Simulation summary

At the AM05 level, substitutional Ta on the Nb site (Ta_Nb) in NbMoC2 (P-3m1) (25% Ta) shows an electronic density of states near the Fermi level (within about 0.4 eV) of 0.616 states/eV per atom.
According to PET-OMAD-S (machine-learned potential), Mg substituting for In (site 1 of 4) in In4AlAsSb4 (Cm) (1 in 12) has a substitution energy E_sub of 0.1 eV.
According to DFT (PBEsol), the (010) face of Si2CGe (Cm) (6.9 Å film) has an average distance from each atom to its closest neighbor of 2.004 Å, an extent of the slab's atomic coordinates along the surface normal of 6.932 Å and a shortest interatomic distance of 1.799 Å.
At the optB86b-vdW level, WHfO4 (Pmmm) shows a calculated energy band gap of 0.0 eV.
At the SevenNet-0 (machine-learned potential) level, the (001) face of rutile-type SiO2 (5.4 Å film) shows a surface energy γ of 0.7 J m-2. Experimentally, SiO2 (amorphous) has a mean surface energy of 0.259 J/m² (296 K, heat of solution).
According to PET-MAD-S 1.6+D3(BJ) (machine-learned potential), a sheet of SnSSe (P6_3mc) (1 layer) has a cleavage energy E_cl of 0.3 J m-2.
According to DFT (PBE), In6Al (C2/m) has a V/N of 26 Å³/atom.
According to DFT-LDA, RuGa3 (P4_2/mnm) has a V/N of 17 Å³/atom. Experiment gives RuGa3 (P42/mnm) a volume of 17.56 Å³/atom (diffraction).
According to r²SCAN+D3(BJ), the (010) surface of Ga3AlN2P2 (Cm) (7.0 Å film) (remark: doubtful: it includes the strain energy of another functional's geometry) has a surface energy γ of 1.1 J m-2.
According to DFT (PBEsol), the (10-10) surface of PbCdTe2 (R-3m) (3.9 Å film) has a work function of 4.2 eV.
According to DFT (PBEsol), substitutional Na on the Ba site (Na_Ba) in tetragonal BaO2 (I4/mmm) (1 in 8) has a substitution energy E_sub of 4.0 eV.
According to SevenNet-l3i5 (machine-learned potential), Al5InN6 (C2/m) has a V/N of 9 Å³/atom.
According to HSE06@PBE, LaOF (F-43m) has a calculated energy band gap of 7.2 eV.
At the r2SCAN meta-GGA level, Sr3Zr2RuO9 (P-3m1) shows an electronic density of states near the Fermi level (within about 0.4 eV) of 0.178 states/eV per atom, an electron spin polarization in an energy window around E_F of -99.75 %, a Voigt–Reuss–Hill shear modulus of 78.33 GPa, a Hill-averaged Young's modulus of 204.4 GPa, an elastic tensor component C11 of 277.7 GPa and an elastic tensor component C12 of 123.2 GPa.
At the PET-OMAD-S (machine-learned potential) level, wurtzite InP (P63mc) shows a V/N of 25 Å³/atom. In the lab, InP (F-43m) shows a volume of 25.41 Å³/atom (diffraction).
At the r2SCAN meta-GGA level, a neutral H interstitial in MgO (Fm-3m) (32-atom cell) shows a total magnetic moment per cell of 1 Bohr magnetons and a largest atomic spin magnetic moment of 0.306 Bohr magnetons.
At the r2SCAN meta-GGA level, the (010) face of InGa5P6 (Cm) (5.8 Å film) shows a calculated lowest direct band-gap energy E_dir of 0.817 eV.
At the DFT-LDA level, the (100) face of GeSc2Te4 (I-4m2) (8.9 Å film) shows a surface energy γ of 0.4 J m-2.
According to PET-OMAD-S (machine-learned potential), the (10-10) face of WZ AlAs (3.5 Å film) has a surface energy γ of 0.6 J m-2.
At the DFT (PBEsol) level, a (110) film of CsI (about 10 Å thick, with K for the outermost Cs) shows a calculated lowest direct band-gap energy E_dir of 2.908 eV.
At the PBE+D3(BJ) level, substitutional Re on the Mo site (Re_Mo) in ordered Mo0.5W0.5S2 (P-6m2) (under -1% of biaxial strain in the (0001) plane, 1 in 4) (remark: doubtful) shows a total magnetic moment per cell of 0.196 Bohr magnetons and a largest atomic spin magnetic moment of 0.062 Bohr magnetons.
At the DFT (PBE) level, the (100) face of HfZrN (Pmn2_1) (4.9 Å film) shows a calculated energy band gap of 0.0 eV.
According to r²SCAN+rVV10, As substituting for Te (site 1 of 6) in Bi3SbTe6 (P1) (1 in 18) (remark: doubtful: it includes the strain energy of another functional's geometry) has a substitution energy E_sub of 1.1 eV.
At the PW91 level, the (0001) face of K3P (P6_3/mmc) (20.3 Å film) (remark: doubtful: it includes the strain energy of another functional's geometry) shows a surface energy γ of 0.2 J m-2.
According to B3LYP, cubic perovskite SrTiO3 has a calculated maximum gap around the Fermi energy of 3.582 eV and a calculated HOMO-LUMO energy gap ΔE_HL of 3.582 eV. In experiments on it, the band gap is 3.1 eV (powder, diffuse reflectance).
According to MACE-MPA-0 (machine-learned potential), a neutral O vacancy (next to 3 Sc and 1 Zn) in ScZnGaO4 (R3m) (28-atom cell, from the pure elements) has an E_f of 5.5 eV.
According to DFT (PBEsol), ordered Sc0.8In0.2N (Immm) has a compression modulus of 206 GPa.
According to DFT (PBEsol), a (11-20) film of ordered In0.5Ga0.5P0.5As0.5 (about 8 Å thick (on the ordered crystal's own axes)) has an ionization energy of 5.2 eV.
At the DFT (PBEsol) level, a (100) film of SrAl4 (about 11 Å thick, with Sn for the outermost Al) shows a calculated energy band gap of 0.0 eV.
According to DFT (PBE), substitutional Li on the Ni site (Li_Ni) in B2 NiGa (1 in 16) has an electronic density of states near the Fermi level (within about 0.4 eV) of 0.459 states/eV per atom.
At the DFT (PBEsol) level, the (010) face of TiNbSi4 (Amm2) (3.5 Å film) shows a work function of 4.7 eV.
According to DFT (PBE), the (001) face of B31 NiSi (5.5 Å film) has a work function of 4.4 eV. Experiment gives NiSi (Pnma) a work function of 4.82 eV.